Calculated properties

Formula; Symmetry; System; Theory; Remark; Result; experiment
Sn4SSe4Te3; Pm, No. 6; -; rVV10; -; cell volume per atom 30.4 Å3/atom; -
Ga6P5As; C222, No. 21; -; PET-OMat-S (machine-learned potential); -; Debye temperature (elastic) 399.5 K; -
EuMg3Ge3; Cmcm, No. 63; -; PBE+U; -; magnetic moment per atom 1.01 μB per atom; -
AlLaO3; I4/mcm, No. 140; -; GGA-PBE; -; cell volume per atom 11.1 Å3/atom; AlLaO3 (Pm-3m): volume 11.08 Å³/atom (diffraction)
ZnMg3N; Pm-3m, No. 221; -; BLYP; without LO-TO splitting; maximum zone-center phonon frequency (no LO-TO splitting) 486 cm^-1; -
SiGe; P3m1, No. 156; -2% uniaxial strain along [0001]; GGA-PBE; -; cell volume per atom 21.7 Å3/atom; -
Bi2Sn2Ni3; Cm, No. 8; -; GGA-PBEsol; doubtful: the k-mesh, or the interpolation on it, may be too coarse; mean density of states in a window of roughly ±0.2 eV centred on E_F 0.440 states/eV per atom; -
LiFePO4; Pnma; +1% uniaxial strain along [100]; GGA-PBEsol; not the ground state; "largest on-site spin moment 3.584 μ_B; total energy per atom referenced to zero strain 0.234 meV atom⁻¹; uniaxial stress σ (positive in tension) 1.068 GPa"; unstrained LiFePO4 (olivine, Pnma): ordered moment 3.93 μB (single crystal, for Fe, 10 K, single-crystal neutron diffraction)
In2AsSb; P-4m2, No. 115; -; LDA; -; "mean density of states in a window of roughly ±0.2 eV centred on E_F 0.399 states/eV per atom; average band velocity magnitude at E_F 9.708 10⁵ m/s"; -
Al6MoTi; P4/mmm, No. 123; -; PET-MAD-S 1.6 (machine-learned potential); -; heat of formation -0.39 eV atom⁻¹; -
GeSi7; I-42m; on the lattice of SnSi7; GGA-PBEsol; -; hole eff. mass (directional harmonic avg.) 0.184 m0; -
ZrTiO4; Cmmm; -2.4% biaxial strain in the (100) plane; SevenNet-0+D3(BJ) (machine-learned potential); -; cell volume per atom 11.4 Å3/atom; -
Al3GaO6; R-3, No. 148; -; SevenNet-l3i5 (machine-learned potential); -; "c44 77.20 GPa; VRH Poisson's ratio 0.245; polycrystalline longitudinal sound velocity 8.666 km/s; polycrystalline transverse sound velocity 5.037 km/s; Debye temperature (elastic) 783.5 K"; -
Cd2SbNbAs4; Pmm2, No. 25; -; GGA-PBEsol; -; lowest q = 0 optical phonon frequency ν_opt (minus sign if imaginary) 21.39 cm^-1; -
KNbO2S; P4mm; +1.5% biaxial strain in the (001) plane; GGA-PBE; -; "lowest q = 0 optical phonon frequency ν_opt (minus sign if imaginary) -104.6 cm^-1; direction-averaged optical dielectric constant 4.793; orientationally averaged refractive index in the long-wavelength limit 2.189"; -
CsRbSr2I6; P4/mmm; at 1 GPa; GGA-PBEsol; -; calculated electronic band gap 3.49 eV; -
La2YTaO7; Cmmm; at 2.5 GPa; GGA-PBEsol; -; "lattice parameter a 7.365 angstrom; cell length b 10.86 angstrom; cell length c 3.899 angstrom; ρ 7.022 g/cm^3; average nearest-neighbor distance ⟨d_NN⟩ 2.132 angstrom; distance from yttrium to the closest atom in its first coordination shell 2.357 angstrom"; -
Mg2NCl; R-3m, No. 166; +3% shear strain between [11-20] and [1-100]; LDA; -; "total energy per atom referenced to zero strain 3.512 meV atom⁻¹; shearing stress (τ) 2.751 GPa"; -
AlGa3P4; R3m; -; GGA-PBEsol; -; calculated min. direct gap 1.709 eV; -
ilmenite-type SnMnO3; R-3, No. 148; -2.25% biaxial strain in the (0001) plane; r²SCAN; doubtful; calculated electronic band gap 1.07 eV; -
Pa3Sb4; I-43d, No. 220; -1% uniaxial strain along [110]; r²SCAN; -; cell volume per atom 27.2 Å3/atom; -
Y2ZnSe4; I-42m, No. 121; -; GGA-PBE; -; conduction-band effective mass 0.73 m0; -
AlB3N3P; P3m1; at 0.5 GPa; GFN1-xTB (tight binding); -; mean density of states in a window of roughly ±0.2 eV centred on E_F 0.059 states/eV per atom; -
Zn4As2S; P4/mmm, No. 123; -; GGA-PBE; -; cell volume per atom 19.9 Å3/atom; -